First-principles data

According to BEEF-vdW, PbAlO(BO3) (space group Pnma) has a bulk modulus B_0 of 68 GPa.
According to rev-vdW-DF2, rock-salt EuTe has a bulk modulus B_0 of 37 GPa. In the lab, it shows a bulk modulus of 35.7 GPa (77.6 K).
According to PBE+D3, Reuss's bound, as under hydrostatic pressure, antigorite m = 17 (Mg48Si34O85(OH)62) (remark: it relaxed far from the starting structure) has a bulk modulus B_0 of 62 GPa.
At the BEEF-vdW level, monoclinic PbCrO4 shows a bulk modulus B_0 of 26 GPa. Experimentally, it has a bulk modulus of 57 GPa (powder, 295 K, X-ray diffraction in a diamond cell).
According to r²SCAN+D4, ZrGeO4 (space group I41/a) has a bulk modulus B_0 of 232 GPa. Experiment gives it a bulk modulus of 238 GPa (high-pressure angle-dispersive powder X-ray diffraction).
According to DFT (PBEsol), NaSi3BO8 (space group P-1) has a bulk modulus B_0 of 69 GPa. When it is measured, the bulk modulus is 68.7 GPa (triclinic feldspar, B ordered in T1o, high-pressure powder X-ray diffraction).
At the RPA level, δ3-MoN (on the r2SCAN structure) shows a bulk modulus B_0 of 352 GPa. In experiments on it, the bulk modulus is 360 GPa (polycrystal, ultrasonic velocities).
At the PET-OMAD, Reuss's bound at 300 K, on a structure that the potential relaxed and DFT didn't level, AlB2-type TiB2 (space group P6/mmm) shows a bulk modulus B_0 of 232 GPa. In the lab, it shows a bulk modulus of 247.5 GPa.
According to BLYP, malayaite (CaSnSiO5) has a bulk modulus B_0 of 102 GPa.
According to r²SCAN, Reuss's bound, as under hydrostatic pressure, CuMnO2 (copper manganese oxide) (space group C2/m) has a bulk modulus B_0 of 111 GPa. Experimentally, it has a bulk modulus of 116 GPa (monoclinic distorted delafossite, powder, synchrotron XRD in diamond anvil cell).
At the HSE06, Reuss's bound, as under hydrostatic pressure level, BaFeSi4O10 (space group P4/ncc) shows a bulk modulus B_0 of 82 GPa. In experiments on it, the bulk modulus is 62 GPa (gillespite I (tetragonal), single crystal, isothermal, static compression).
According to hybrid DFT (HSE06), tetragonal AgGaS2 has a bulk modulus B_0 of 65 GPa. In experiments on it, the bulk modulus is 60 GPa (give or take 8, by high-pressure x-ray diffraction).